When Pm4N2Se3 (No. 12) is calculated with DFT-HSE06 (remark: 4f levels left out), the calculated least direct gap is 2.03 eV.
When Li4UO5 (No. 87) is calculated with DFT-r2SCAN, the bulk modulus is 88 GPa.
We ran DFT-PBE on rock-salt ScS (Fm-3m) and found that its energy of formation is -1.9 eV per atom. Experimentally, it has a formation enthalpy of -413 kJ/mol (powder, 298 K, mass-loss Knudsen effusion).
When NaIrO3 (Cmcm) is calculated with r2SCAN+rVV10 (remark: the magnetic order is undecided), the largest atomic moment is 0.06 μB, the magnetisation is 0.03 T, the size of the spin polarisation at Fermi level is 7 % and the lead of parallel spins over the best other order is 0.0 meV per magnetic atom.